DFT results

| Compound | Symmetry | System | Theory | Remark | Result | measured |
|---|---|---|---|---|---|---|
| CoNi<sub>3</sub>AgCd<sub>3</sub> | P4mm, no. 99 | - | DFT (PBE) | - | unit-cell parameter a 4.182 angstrom; length of lattice vector c 7.084 angstrom; density 9.117 g/cm^3; average distance from each atom to its closest neighbor 2.605 angstrom | - |
| Ti<sub>4</sub>MoC<sub>5</sub> | R-3m, no. 166 | - | PET-MAD-S 1.6 (machine-learned potential) | - | lowest zone-centre optic mode frequency (negative when imaginary) 87.78 cm^-1 | - |
| SnGeSiSe<sub>6</sub> | P2, no. 3 | under biaxial strain of +0.8% in the (100) plane | MACE-MPA-0 (machine-learned potential) | - | strain energy E<sub>s</sub> 0.589 meV atom⁻¹; mean in-plane stress (negative in compression) 0.305 GPa | - |
| Mg<sub>3</sub>FeSi<sub>2</sub>O<sub>8</sub> | Pmc2<sub>1</sub>, no. 26 | - | r2SCAN meta-GGA | - | net spin moment 0.3 μB/atom | - |
| ScAlN<sub>2</sub> | P3m1, no. 156 | uniaxial strain ε = +1.2% along [11-20] | PET-OMAD-S+D3(BJ) (machine-learned potential) | - | atomic volume 12 Å^3/atom | - |
| V<sub>2</sub>NbMoO<sub>8</sub> | Cmmm, no. 65 | +2% equibiaxial strain in (100), other strain components zero | DFT (PBE) | - | N(E) within ~0.4 eV of E<sub>F</sub> 0.522 states/eV per atom; spin polarization around the Fermi energy 69.21 %; maximum site-projected spin moment 1.527 μB; strain energy E<sub>s</sub> 11.69 meV atom⁻¹; mean in-plane stress (negative in compression) 8.496 GPa | - |
| 3C-aluminum nitride | - | - | PBE0 | - | calculated E<sub>g</sub> (direct) 6.034 eV | AlN (F-43m): smallest direct gap 5.93 eV (film, spectroscopic ellipsometry) |
| BaPbO3 | Imma | -1% uniaxial strain along [100] | DFT-LDA | - | effective mass of electrons 0.50 m_0 | - |
| Na<sub>2</sub>MoO<sub>4</sub> (sodium molybdate) | Fd-3m, no. 227 | under biaxial strain of +2% in the (001) plane | r2SCAN meta-GGA | without LO-TO splitting | highest optical phonon frequency at Γ 902 cm^-1 | unstrained Na2MoO4 (cubic spinel, Fd-3m): highest zone-centre phonon 888 cm⁻¹ (powder, 300 K, Raman spectroscopy) |
| Sr<sub>3</sub>SnZr<sub>2</sub>O<sub>9</sub> | Cmmm, no. 65 | pressurized to 12 GPa | r2SCAN meta-GGA | - | effective mass of electrons 0.83 m_0 | - |
| TaVN<sub>2</sub> | P3m1, no. 156 | - | r2SCAN+rVV10 | - | N(E) within ~0.2 eV of E<sub>F</sub> 0.439 states/eV per atom | - |
| Ca<sub>2</sub>CrO<sub>4</sub> | I4/mmm, no. 139 | - | DFT (PBE) | - | N(E) within ~0.2 eV of E<sub>F</sub> 0.354 states/eV per atom; spin polarization around the Fermi energy 92.03 %; maximum site-projected spin moment 1.798 μB | - |
| ZrTiO4 | I-4m2 | -3% biaxial strain in the (001) plane | DFT-LDA | - | atomic volume 12 Å^3/atom | - |
| TaVO5 | Pnma | -3.6% biaxial strain in the (001) plane, other dimensions held | BLYP | - | calculated E<sub>g</sub> (direct) 2.145 eV | - |
| Ag<sub>3</sub>Br<sub>2</sub>I | P-6m2, no. 187 | - | DFT (PBEsol) | doubtful: the gap is so narrow that the bands may be inverted | directionally averaged hole effective mass (harmonic mean) 0.632 m_0 | - |
| KCl (potassium chloride) | - | pressurized to 1 GPa | r2SCAN meta-GGA | - | calculated band gap 6.0 eV | KCl (Fm-3m) at ambient pressure: band gap 8.7 eV (single crystal, direct) |
| Pt<sub>8</sub>Ge<sub>3</sub>Si<sub>5</sub> | Pm, no. 6 | under biaxial strain of +0.5% in the (001) plane | DFT (PBE) | - | atomic volume 16 Å^3/atom | - |
| Al4C2Si | R3m | - | r2SCAN meta-GGA | - | N(E) within ~0.2 eV of E<sub>F</sub> 0.289 states/eV per atom | - |
| HSe | P4<sub>1</sub>2<sub>1</sub>2, no. 92 | - | r2SCAN+D3(BJ) | - | atomic volume 18 Å^3/atom | - |
| ThIn4C4 | I4/m | - | PET-OMat-S (machine-learned potential) | without LO-TO splitting | highest optical phonon frequency at Γ 527 cm^-1 | - |
| Ti<sub>2</sub>SiGe | Pmmm, no. 47 | pressurized to 10 GPa | PET-MAD-S 1.6 (machine-learned potential) | - | atomic volume 14 Å^3/atom | - |
| Hf<sub>3</sub>ZrO<sub>8</sub> | Amm2, no. 38 | - | revPBE | doubtful: it includes the strain energy of another functional's geometry | ΔE relative to the Pmm2 configuration -0.035 meV atom⁻¹ | - |
| wurtzite zinc selenide | P6<sub>3</sub>mc, no. 186 | +3% equibiaxial strain in (0001), other strain components zero | DFT (PBEsol) | without LO-TO splitting | highest optical phonon frequency at Γ 201 cm^-1 | unstrained ZnSe (zinc blende, F-43m): highest zone-centre phonon 205 cm⁻¹ (powder, 300 K, Raman scattering) |
| KF | Fm-3m | - | revPBE+D3(BJ) | - | calculated band gap 6.4 eV | band gap 10.8 eV (rock salt, mostly low-temperature values) |
| InGa2Al3As6 | Pm | - | MACE-MPA-0 (machine-learned potential) | - | atomic volume 24 Å^3/atom | - |
| Ba<sub>2</sub>YInSe<sub>5</sub> | Cmc2<sub>1</sub>, no. 36 | under biaxial strain of +3% in the (001) plane | DFT (PBEsol) | - | atomic volume 30 Å^3/atom | unstrained Ba2YInSe5 (Cmc21): volume 29.37 Å³/atom (153 K, diffraction) |
| ScHg3C | Pm-3m | - | LDA (VWN) | - | N(E) within ~0.2 eV of E<sub>F</sub> 0.556 states/eV per atom | - |
| WMoS<sub>2</sub>Te<sub>2</sub> | P-6m2, no. 187 | - | PBE+D3(BJ) | - | atomic volume 21 Å^3/atom | - |
| Na<sub>3</sub>LiNb<sub>4</sub>O<sub>12</sub> | C2, no. 5 | under biaxial strain of +0.75% in the (001) plane | HSE06@PBE | - | calculated band gap 5.7 eV | - |
| CuMnZr<sub>2</sub>F<sub>11</sub> | C2/m, no. 12 | - | r2SCAN meta-GGA | - | maximum site-projected spin moment 4.640 μB | - |
| Cu2GaAlO4 | P-3m1 | - | DFT (PBE) | - | atomic volume 11 Å^3/atom | - |
| D022 titanium trialuminide | I4/mmm, no. 139 | - | DFT-LDA | without LO-TO splitting | highest optical phonon frequency at Γ 355 cm^-1 | - |